At the DD-RSH-CAM level, BaHfSb2O8 (P-3m1) shows a calculated electronic band gap of 6.05 eV. When SrZnO2 (Pnma) is measured, the band gap is 3.95 eV (nanostructure, optical absorption edge). According to DSH, strontium zinc oxide (R-3m) (under biaxial strain of +1% in the (10-10) plane) has a calculated electronic band gap of 5.25 eV. According to HSE12s, Ti4O5 (I4/m) (under biaxial strain of -1% in the (001) plane) has a calculated electronic band gap of 0.00 eV. At the DFT-HSE06 level, LaCo2As2 (I4/mmm) shows a calculated electronic band gap of 0.00 eV. According to PBEsol+DMFT, MnFeCo2Ni (Fmm2) has a calculated electronic band gap of 0.00 eV. At the DFT-PBEsol level, HfTaWN3 (P3m1) shows a calculated electronic band gap of 0.00 eV. At the evGW0@r²SCAN level, InGa3AsPSb2 (I212121) shows a calculated electronic band gap of 0.78 eV. According to r²SCAN+rVV10, Bi2Sb4Se9 (P-1) has a calculated electronic band gap of 0.28 eV. According to HISS, MnRh2Ni6 (C2/m) has a calculated electronic band gap of 0.00 eV. At the HSE12 level, CoAg7 (Fm-3m) (remark: not the ground state) shows a calculated electronic band gap of 0.00 eV. According to WC, ThPb (R-3m) has a calculated electronic band gap of 0.00 eV. According to DFT-r2SCAN, HfTi3O8 (C222) has a calculated electronic band gap of 2.70 eV. At the DFT-r2SCAN level, Zn4TeSSe2 (Cm) (+2.4% uniaxial strain along [010], other dimensions held) shows a calculated electronic band gap of 1.43 eV. According to DFT-HSE06, InGa5Al2As8 (C2) (at 1.5 GPa) has a calculated electronic band gap of 1.54 eV. At the mBEEF level, Co3CuNi4 (P4/mmm) shows a calculated electronic band gap of 0.00 eV. Experimentally, unstrained Ni3Se4 (C2/m) has a band gap of 0 eV (metallic, no gap). At the OFR2 level, Ni3Se4 (Fd-3m) (+0.5% biaxial strain in the (001) plane) shows a calculated electronic band gap of 0.00 eV.